- MoN2Zn [P63mc]: HSE theoretical smallest direct band-gap energy Eg,dir 2.11 eV
- La3N4Zr [C2/m]: r²SCAN formation energy from the elements -1.63 eV per atom
- (103)-oriented DyFe10Mo2 surface [Immm]: r²SCAN surface energy per unit area 2.44 J/m²
- Ag2AlGaO4 [C2/c]: r²SCAN theoretical smallest direct band-gap energy Eg,dir 1.52 eV
- CaPt2Si [Cmcm]: r²SCAN formation energy from the elements -0.96 eV per atom
- MnCuZnP2 [Cm]: r²SCAN+rVV10 volume 15.5 A^3/atom
- SrSc3As3 [P3m1]: r²SCAN (remark: the magnetic order is undecided) magnetic moment per atom 0.02 μB per atom
- P3Sc2Y2Zr [P21/m]: r²SCAN+rVV10 formation energy from the elements -1.23 eV per atom
- Mn4MoTa [P63mc]: r²SCAN bulk modulus B0 117 GPa
- Co3Cu8Ni2 [R-3m]: r²SCAN (remark: the magnetic order is undecided) magnetic moment per atom 0.53 μB per atom
- (011)-oriented HfMn8Ti2Zn surface [Cm]: r²SCAN surface energy per unit area 1.86 J/m²
- TaVWCrAgAl [P4mm]: r²SCAN volume 15.7 A^3/atom
- Sc2Ge2Te5 [Cm]: r²SCAN+rVV10 formation energy from the elements -0.81 eV per atom
- Mo3Sn2Ti [P4/mbm]: r²SCAN theoretical band gap 0.00 eV
- AlBaNi2 [C2/m]: r²SCAN (remark: the magnetic order is undecided) magnetic moment per atom 0.00 μB per atom
- NScZn [Pbcm]: r²SCAN formation energy from the elements -1.43 eV per atom
- RaSnWO6 [P63/mmc]: r²SCAN ρ 8.30 g/cm³, energy above the convex hull of competing phases 366 meV atom⁻¹, cohesive energy (E_coh) 5.44 eV per atom
- Ag3Co3Sb4 [C2/m]: r²SCAN+rVV10 magnetic moment per atom 0.00 μB per atom
- NaVWI6 [P42/m]: r²SCAN+U+rVV10 theoretical band gap 2.21 eV
- BaO3V [P63/mmc], double counting: following, bands: r2scan, kelvin: 600: r²SCAN+DMFT at 600 K, paramagnetic PM-state E_gap (DMFT) 0.0 eV, maximum persistent local magnetic moment along one axis in the paramagnetic state (DMFT) 0.54 μB, largest equal-time local moment ⟨m_z²⟩^(1/2) from dynamical mean-field theory (DMFT) 1.57 μB
- manganese molybdate (MnMoO4) [I41md]: r²SCAN+U volume 10.8 A^3/atom [expt.: MnMoO4 (C2/m): volume = 14.23 Å³/atom (diffraction)]
- NiO2Sc [C2/m]: r²SCAN magnetic moment per atom 0.00 μB per atom
- HNZr [Pnma]: the RPA on a second structure type (on r²SCAN's orbitals) random phase approximation (RPA) energy difference, ZrBeSi prototype minus this structure 71 meV atom⁻¹
- Mg3Na2Pb2 [P42/mcm]: r²SCAN volume 25.7 A^3/atom